When Al9CdMnMo in No. 187 is calculated with GGA-PBE, the volumetric mass density is 4.230 g/cm³, the mean NN distance is 2.637 angstrom, the lattice parameter a is 8.773 angstrom, the lattice parameter c is 2.982 angstrom and the mean bond length between the Mn site and its 9 nearest neighbours is 2.586 angstrom.
When Zn2Hg2CdTe5 in No. 44 (uniaxial strain ∥ [100]: +0.75%) is calculated with Stillinger-Weber (force field), the elastic strain energy is 0.299 meV per atom and the uniaxial stress (tension positive) is 0.417 GPa.
When Ti2NbTa3C6 in No. 6 (biaxially strained by +1.5% in the (001) plane) is calculated with SevenNet-l3i5 (machine-learned potential), the elastic strain energy is 7.620 meV per atom and the mean in-plane stress σ∥ (positive = tensile) is 7.320 GPa.
When MoWSe3Te in No. 156 is calculated with PBE+D3(BJ), the harmonic average of the effective mass of holes over crystal directions is 1.078 mₑ.
We ran GGA-PBEsol on Fe2LiNaF6 in No. 38 (uniaxial strain ∥ [100]: +1%) and found that its longest F–X distance (X = first-shell neighbor) is 2.262 angstrom and its average Poisson strain is -0.306 %.
When ZnCdC4N4S4 in No. 82 (ε_biax = +2.4% in the (001) plane, all other strains zero) is calculated with GGA-PBEsol, the elastic strain energy is 1.158 meV per atom and the mean in-plane stress σ∥ (positive = tensile) is 0.496 GPa.
We ran GGA-PBEsol on Pb2GaNbO6 in P4/mmm (-0.5% biaxial strain in the (100) plane) and found that its average volume per atom is 12 Å³ per atom.
When Ge7Si in No. 156 is calculated with GGA-PBE (remark: doubtful: it includes the strain energy of another functional's geometry), the E_form is 0.0 eV/atom.
We ran r²SCAN on Al5P3As2 in No. 160 and found that its computed bandgap is 1.7 eV.
We ran vdW-DF-C09 on MoW3S4Te4 in No. 6 and found that its DOS within ~0.4 eV of EF is 0.286 states/eV per atom.
When face-centered cubic rhodium metal (at 6 GPa) is calculated with GGA-PBEsol, the average volume per atom is 13 Å³ per atom. In experiments on Rh (Fm-3m) at ambient pressure, the volume is 13.75 Å³/atom (diffraction).
When AlYSi2O7 in No. 5 is calculated with GGA-PBEsol (remark: doubtful: it includes the strain energy of another functional's geometry), the E_form is -3.1 eV/atom.